DFT results

| formula | symmetry | case | experiment | theory | remark | result |
|---|---|---|---|---|---|---|
| O8 W3 | Cmmm | (001) biaxial strain, ε∥ = +1.5%, ε⊥ = 0 | - | PBE | - | mean distance to the nearest neighbour 1.933 Å; shortest distance from W to its first shell of neighbours 1.907 Å; longest distance from W to its first shell of neighbours 2.170 Å |
| Hf1 O6 Zr2 | P3̄m1 | P = 2.5 GPa | - | PBE | - | hole mass (harmonic mean over directions) 0.715 m_e |
| Co5 Cu3 | P6̄m2 | (0001) biaxial strain, ε∥ = +2.4%, ε⊥ = 0 | - | PBE | - | mean distance to the nearest neighbour 2.517 Å; shortest distance from Cu to its first shell of neighbours 2.575 Å; longest distance from Cu to its first shell of neighbours 2.614 Å |
| wurtzite MgO | P6₃mc | - | MgO (Fm-3m): volume = 9.34 Å³/atom (diffraction) | PBE+D3 | - | volume 12 Å³ per atom |
| Bi1 Te4 V1 | Pmn2₁ | - | - | PBE+D3(BJ) | - | calculated band gap 0.0 eV |
| Mo1 Re1 Se4 | - | isolated sheet, uniaxial ε = +1.5% along the shortest lattice translation | - | WC | - | density of states within about 0.2 eV of the Fermi level 0.531 states/eV per atom |
| Al1 Si1 | Cmmm | - | - | PET-OMAD-S (machine-learned potential) | - | formation energy 0.2 eV per atom |
| MgCdS2 | R-3m | +1.5% biaxial strain in the (0001) plane | - | PBE | - | static dielectric constant 28 |
| N5 Ta3 Zr2 | R3̄m | P = 20 GPa | - | r2SCAN | - | density of states within about 0.2 eV of the Fermi level 0.359 states/eV per atom |
| 2H-WTe₂ | P6₃/mmc | - | WTe2 (1T', 6-layer polytype): band gap = 0.06 eV (quantum spin Hall monolayer on bilayer graphene/6H-SiC, scanning tunneling spectroscopy) | r2SCAN | - | calculated band gap 0.9 eV |
| Al1 Mo1 N2 | P3m1 | - | - | PBEsol | - | volume 11 Å³ per atom |
| Na1 P1 Sn1 | P6₃mc | - | optical gap = 0.95 eV (from a Tauc plot for an indirect gap, at an unstated temperature, by diffuse reflectance) | HSE06@PBE | - | calculated band gap 1.2 eV |
| Pb2YTaS6 | C2/m | - | - | SevenNet-l3i5 (machine-learned potential) | without LO-TO splitting | highest zone-center phonon frequency 409 cm⁻¹ |
| Sr2RhO4 | I4/mmm | - | - | PBEsol | - | formation energy -2.1 eV per atom |
| Cr1 O6 W1 | Pmm2 | using the WMoO₆ cell parameters | - | PBEsol | doubtful | mean distance to the nearest neighbour 1.774 Å; mean distance from the Cr site to its 5 nearest neighbours 1.813 Å |
| HfPtSi2 | Pmc21 | -1.2% biaxial strain in the (010) plane | - | LDA | doubtful: it relaxed to a cell whose proportions differ from the given one's by over 8% | volume 16 Å³ per atom |